{"formula": "CuPt-ordered In2AsSb(11-20)", "sg": "R3m", "case": "film 4.5 angstroms in thickness", "xc": "RPBE", "calculated Eg^dir [eV]": 1.622, "experiment": "InAs0.50Sb0.50 (alloy, zinc blende, F-43m): band gap 0.11 eV (film, 5 K, magneto-infrared transmission)"}
{"formula": "β-V2O5", "case": "two-dimensional structure, 2-layer stack", "xc": "HSEsol", "calculated Eg^dir [eV]": 3.068, "experiment": "bulk V2O5 (Pmmn): smallest direct gap 2.3 eV (powder, diffuse reflectance)"}
{"formula": "CdZn4S3Te2", "sg": "R3m", "xc": "hybrid DFT (HSE06)", "calculated Eg^dir [eV]": 1.252}
{"formula": "ZnHgCdTe3(11-20)", "sg": "P3m1", "case": "film 9.0 angstroms in thickness", "xc": "HSEsol", "calculated Eg^dir [eV]": 1.877}
{"formula": "CuLiBr2", "sg": "P-4m2", "case": "two-dimensional structure, 1 ML", "xc": "PBE+D3(BJ)+SOC", "calculated Eg^dir [eV]": 2.403}
{"formula": "GaInN2(010)", "sg": "Pmc21", "case": "film 5.8 angstroms in thickness", "xc": "PBE+D3", "calculated Eg^dir [eV]": 1.001, "experiment": "In0.5Ga0.5N (alloy, wurtzite, P63mc): band gap 1.75 eV (film, 295 K, optical absorption)"}
{"formula": "AlInSb2(11-20)", "sg": "P3m1", "case": "film 6.7 angstroms in thickness", "xc": "HSE06@PBE", "calculated Eg^dir [eV]": 1.475}
{"formula": "Cd2ZnSe3", "sg": "I-4m2", "case": "(100) surface, 4.3 Å film", "xc": "TPSS", "calculated Eg^dir [eV]": 2.115, "experiment": "bulk Cd2ZnSe3 (alloy, P63mc): band gap 1.99 eV (295 K, photoluminescence)"}